First-principles data

We ran PET-OMAD-S (machine-learned potential) on Mg2PbZnTe4 (space group Cm) (remark: without LO-TO splitting) and found that its highest zone-center phonon is 257 cm⁻¹. When Cr2Mn3Al (space group P4/mmm) (biaxial ε_∥ = +0.75%, (100) plane) is calculated with MACE-MPA-0 (machine-learned potential), the energy relative to the unstrained cell is 1.334 meV/atom and the mean in-plane stress, positive in tension is 2.395 GPa. When Cd2SnO4 (cadmium stannate) (space group C2/m) is calculated with HSE, the computed smallest direct gap is 1.976 eV. When PtP2O2 (space group R-3m) is calculated with HSE, the computed band gap is 0.00 eV. We ran TASK on Si3GeS8 (space group I-42m) and found that its electron effective mass is 0.58 electron masses. We ran WC+SOC on PuSi2 (space group P6/mmm) (remark: not the ground state) and found that its density of states within about 0.2 eV of the Fermi level is 1.771 states/eV per atom, its mean Fermi velocity is 1.001 10⁵ m/s and its largest spin moment on one atom is 4.185 μB. When Mo4IrRhCo2 (space group P4/mmm) is calculated with GGA-PBEsol, the elastic constant C33 is 485.8 GPa, the elastic constant C44 is 192.5 GPa, the Poisson's ratio (Hill average) is 0.285, the longitudinal speed of sound in a polycrystal is 6.370 km/s, the transverse speed of sound in a polycrystal is 3.490 km/s and the elastic Debye temperature is 486.6 K. We ran r2SCAN+rVV10 on Ta4Pt5Pd (space group P4/mmm) (uniaxial [100] strain of +3%) and found that its volume is 16.0 Å³ per atom. When MnFeCo3Ni3 (space group Cccm) is calculated with HSE, the magnetic moment is 1.83 μB per atom. We ran mBJ on Ba2LaRuO6 (space group R-3) (+1% uniaxial strain along [0001]) and found that its largest spin moment on one atom is 2.116 μB. When unstrained Ba2LaRuO6 (P-1) is measured, the ordered moment is 1.96 μB (powder, for Ru, neutron diffraction). When MgLi2SiS2Se2 (space group Pm) (Pm order with 50% unlike pairs) is calculated with HSE (remark: doubtful: it includes the strain energy of another functional's geometry), the energy relative to the C2 order is 5.667 meV/atom. When TaRh (space group P4/nmm) is calculated with r2SCAN+SOC, the density of states within about 0.2 eV of the Fermi level is 0.841 states/eV per atom. When WCo2 (space group C2/m) (at 12 GPa) is calculated with GGA-PBEsol, the computed band gap is 0.00 eV. We ran HSE on Mo3S4Te2 (space group P-3m1) and found that its computed band gap is 0.00 eV. We ran PBEsol+DMFT on CaRuPb2O6 (space group R-3) (uniaxial [1-100] strain of +1.5%) and found that its largest lasting moment of a d shell in the paramagnet is 1.259 μB and its largest instantaneous moment of a d shell is 2.037 μB. We ran r²SCAN on Zr2N2Te (space group P-3m1) and found that its formation energy is -1.69 eV per atom. When CuAl (space group Pm-3m) (lattice fixed to that of NiAl) is calculated with r²SCAN (remark: doubtful), the bulk modulus is 201 GPa. We ran rVV10 on CSe2 (carbon diselenide) (space group P42/mnm) (remark: without LO-TO splitting) and found that its highest zone-center phonon is 1230 cm⁻¹. When MoAl12 (space group Im-3) is calculated with LDA, the density of states within about 0.4 eV of the Fermi level is 0.335 states/eV per atom. When paramontroseite vanadium dioxide (uniaxial [001] strain of -2%) is calculated with GGA-PBEsol, the magnetic moment is 0.33 μB per atom. We ran GGA-PBEsol on Rb2CrCl2Br2 (space group I4/mmm) ((101)-layered antiferromagnetic order) and found that its volume is 29.2 Å³ per atom. We ran vdW-DF2 on Ca2PtO4 (space group Cmmm) (under 6 GPa pressure) (remark: doubtful) and found that its hole mass (harmonic mean over directions) is 1.645 m_e. When AgSbS2 (space group Pnma) is calculated with DD-r2SCANH, the computed smallest direct gap is 1.937 eV. As measured, AgSbS2 (miargyrite, monoclinic, Cc) has a band gap of 1.72 eV (powder, diffuse reflectance spectroscopy). When In2GaSe2S (space group P3m1) ([1-100]–[0001] shear strain: +1.2%) is calculated with r2SCAN+D4, the computed smallest direct gap is 0.980 eV. We ran TPSS on CsKAs3 (space group Fmmm) (on the lattice of CsKSb3) and found that its computed smallest direct gap is 0.763 eV. When Al4CO4 (aluminum tetraoxycarbide) (space group Cmc21) is calculated with HSE, the computed smallest direct gap is 5.332 eV. When Zr4Pt7Ge6 (space group Im-3m) is calculated with TPSS, the computed band gap is 0.00 eV. We ran GGA-PBEsol on ZrSnSi2O8 (space group I-4) and found that its electron effective mass is 0.47 electron masses. We ran DSH on N (nitrogen) (space group P63/mmc) and found that its computed smallest direct gap is 14.84 eV. Measurements on N2 (Pa-3) find an optical gap of 8.5 eV (film, 6 K, VUV absorption). When TiPt2Al4 (space group R-3m) (biaxial ε_∥ = -0.75%, (11-20) plane) is calculated with r²SCAN, the lattice constant c is 20.73 Å, the density is 8.287 g/cm³, the mean distance to the nearest neighbour is 2.540 Å, the shortest distance from Ti to its first shell of neighbours is 2.704 Å, the longest distance from Ti to its first shell of neighbours is 2.991 Å and the strain normal to the (11-20) plane is 0.777 %. We ran MACE-MPA-0 (machine-learned potential) on CdZnSSe (space group P63mc) and found that its formation energy is -0.69 eV per atom. We ran SG4 on Y4N2STe2 (space group C2/m) (+1.6% uniaxial strain along [001], other dimensions held) and found that its computed smallest direct gap is 0.879 eV.